Computed values

| crystal | symmetry | system | observed | method | remark | result |
|---|---|---|---|---|---|---|
| tetragonal BaSrNb2O6 | No. 123 | sheared by +2.25% between the [110] and [001] axes | - | PBEsol | - | density of states N(E) averaged over approximately E_F ± 0.2 eV 0.248 states/eV per atom; E_strain 1.505 meV per atom; shear stress 1.610 GPa |
| trigonal NbMo5N6 | No. 164 | - | - | PET-OMat-S (machine-learned potential) | - | K_0 335 GPa |
| orthorhombic MoVS3Te | No. 31 | - | - | PBE+D3(BJ) | - | volume 18.5 Å3/atom |
| orthorhombic W2SeTe3 | No. 44 | - | - | PBE | - | directional harmonic mean hole mass ⟨1/m_h*⟩⁻¹ 0.535 m0 |
| cubic BaCoGe | No. 198 | - | - | PBE | - | largest on-site spin moment 0.010 μB |
| simple cubic Sb | - | under 1.5 GPa pressure | Sb (Pm-3m) at ambient pressure: volume = 31.55 Å³/atom (diffraction) | WC | - | volume 28.3 Å3/atom |
| monoclinic Ni3Ga4 | No. 12 | - | - | PET-OMat-S (machine-learned potential) | - | K_0 100 GPa |
| monoclinic AgSbCl4 | No. 12 | (100)-plane biaxial strain: +3% | - | vdW-DF-cx | doubtful | directional harmonic mean hole mass ⟨1/m_h*⟩⁻¹ 2.182 m0 |
| α-NaS | - | - | a = 7.629, c = 5.394 Å (α, Na2O2 type, X-ray diffraction), density = 2.01 g/cm³ (α, Na2O2 type) | PBE | - | cell length a 7.671 Å; lattice constant c 5.383 Å; calculated density 1.999 g/cc; nearest-neighbor distance averaged over all atoms 2.523 Å; smallest first-neighbour distance of sulfur 2.137 Å; longest S bond length in the first coordination shell 2.155 Å |
| monoclinic InGaO3 | No. 8 | - | - | PBE | - | cell length a 12.55 Å; unit cell dimension b 3.222 Å; lattice constant c 6.429 Å; calculated density 6.175 g/cc; nearest-neighbor distance averaged over all atoms 1.975 Å; conventional unit-cell parameter β 105.8 degrees |
| Bi3SbSTe5 | P1 | +1.5% shear strain between [010] and [100] | - | HSE06@PBE | - | calculated smallest valence-to-conduction band gap at the same k-point 0.601 eV |
| InNbC2 | P63mc | - | - | RPBE | - | volume 16.0 Å3/atom |
| cubic Nb3Ga | No. 221 | - | - | r2SCAN | doubtful | mean Fermi velocity ⟨v_F⟩ 3.265 10⁵ m/s |
| R8 Ge | No. 148 | - | - | LDA | doubtful | density of states N(E) averaged over approximately E_F ± 0.2 eV 0.126 states/eV per atom |
| orthorhombic SrZnOTe | No. 63 | - | - | PBE | - | heat of formation -1.41 eV atom⁻¹ |
| monoclinic FeCo2Ni3 | No. 12 | - | - | PBEsol | - | calculated energy gap 0.00 eV |
| trigonal Cd3Se2Te | No. 156 | - | - | LDA | - | volume 29.5 Å3/atom |
| InTe | P-6m2 | -0.75% biaxial strain in the (0001) plane | unstrained InTe (tetragonal, I4/mcm): electron mass = 0.09 m_e | r2SCAN | - | electron effective mass 0.34 m0 |
| Tl5HgVO6 | P-31c | - | - | PBE+U | - | cell length a 6.158 Å; lattice constant c 14.24 Å |
| monoclinic Ni3Sn2Bi2 | No. 8 | (010)-plane biaxial strain: -2% | - | PBEsol | - | volume 18.5 Å3/atom |
| tetragonal Eu2CdZn | No. 123 | under 2 GPa pressure | - | LDA (VWN) | - | largest on-site spin moment 6.733 μB |
| AlN | Fm-3m | - | AlN (P63mc): shear modulus = 130 GPa (polycrystal, ultrasonic), Young's modulus = 320 GPa (ceramic, hot isostatically pressed), Poisson's ratio = 0.24 (ceramic, substrate material) | MACE-MPA-0 (machine-learned potential) | - | shear modulus (VRH average) 222.4 GPa; VRH Young's modulus 514.0 GPa; c11 445.2 GPa; c12 150.5 GPa; c44 293.1 GPa; isotropic Poisson ratio (VRH) 0.156 |
| orthorhombic BN | No. 42 | under 1 GPa pressure | BN (F-43m) at ambient pressure: volume = 5.91 Å³/atom (diffraction) | rev-vdW-DF2 | - | volume 8.7 Å3/atom |
| Sc4CN3 | Pm-3m | - | - | TPSS | - | density of states N(E) averaged over approximately E_F ± 0.2 eV 0.237 states/eV per atom |
| trigonal SnSi3O8 | No. 156 | - | - | HSE06 | - | calculated smallest valence-to-conduction band gap at the same k-point 5.028 eV |
| hexagonal Al2NP | No. 187 | - | - | rev-vdW-DF2 | - | volume 16.6 Å3/atom |
| rhombohedral Si5C3Ge2 | No. 160 | - | - | PET-OMAD-S (machine-learned potential) | without LO-TO splitting | maximum zone-center phonon frequency (no LO-TO splitting) 761 cm⁻¹ |
| monoclinic GeSi3O8 | No. 10 | (001)-plane biaxial strain: +2% | - | GW (G₀W₀@PBE) | - | calculated smallest valence-to-conduction band gap at the same k-point 5.630 eV |
| trigonal InAl2BN4 | No. 156 | - | - | PET-OMat-S (machine-learned potential) | - | volume 10.7 Å3/atom |
| trigonal Li2CuCl3 | No. 164 | - | - | PBEsol | - | cell length a 3.602 Å; lattice constant c 8.665 Å; calculated density 3.134 g/cc; nearest-neighbor distance averaged over all atoms 2.523 Å |
| monoclinic WMoS3Se | No. 8 | (100)-plane biaxial strain: -3% | - | GFN1-xTB (tight binding) | doubtful: it relaxed to a cell whose proportions differ from the given one's by over 8% | volume 16.7 Å3/atom |
| trigonal La5YO9 | No. 156 | - | - | PW91 | - | calculated energy gap 3.81 eV |